{"formula": "Al2 Ge3 N8 Zn3", "sg": "Cmm2", "case": "at a pressure of 2.5 GPa", "xc": "PBEsol", "volume per atom [A^3/atom]": 11.1}
{"formula": "Fe5Ni", "sg": "Cmmm", "xc": "EAM (force field)", "volume per atom [A^3/atom]": 11.4}
{"formula": "Na4TeO5", "sg": "P-1", "case": "at 16 GPa", "xc": "PET-OMat-S+D3(BJ) (machine-learned potential)", "volume per atom [A^3/atom]": 10.3, "observed": "Na4TeO5 (P-1) at ambient pressure: volume = 11.88 Å³/atom (diffraction)"}
{"formula": "WSSe", "sg": "R3m", "xc": "GFN1-xTB (tight binding)", "volume per atom [A^3/atom]": 17.5}
{"formula": "Al1 As1 Ga1 N1", "sg": "Pmm2", "xc": "PBE", "volume per atom [A^3/atom]": 16.6}
{"formula": "O4 Ti1 V1", "sg": "I-4m2", "case": "at a pressure of 8 GPa", "xc": "PBEsol", "volume per atom [A^3/atom]": 10.4}
{"formula": "β-Ag₂Te", "case": "+3% equibiaxial strain in (001)", "xc": "PBE", "volume per atom [A^3/atom]": 24.1, "observed": "unstrained Ag2Te (P21/c): volume = 22.56 Å³/atom (297 K, diffraction)"}
{"formula": "Mg1 O2 Sn1", "sg": "P4mm", "xc": "r²SCAN+D3(BJ)", "volume per atom [A^3/atom]": 17.3}
{"formula": "Cd2SSe", "sg": "P4/mmm", "case": "+0.8% uniaxial strain along [001]", "xc": "r²SCAN+D4", "volume per atom [A^3/atom]": 21.5}
{"formula": "monoclinic Na₂CO₃", "case": "+0.75% equibiaxial strain in (001)", "xc": "PBE", "volume per atom [A^3/atom]": 12.1, "observed": "unstrained Na2CO3 (C2/m): volume = 11.56 Å³/atom (295 K, diffraction)"}
{"formula": "Nb1 Ru6 Ta1", "sg": "P4/mmm", "xc": "PET-OMAD-S (machine-learned potential)", "volume per atom [A^3/atom]": 14.3}
{"formula": "Cu2 S1 Se3 Sn1 Zn1", "sg": "Cm", "case": "+2% equibiaxial strain in (001)", "xc": "PET-OMat-S (machine-learned potential)", "volume per atom [A^3/atom]": 23.3}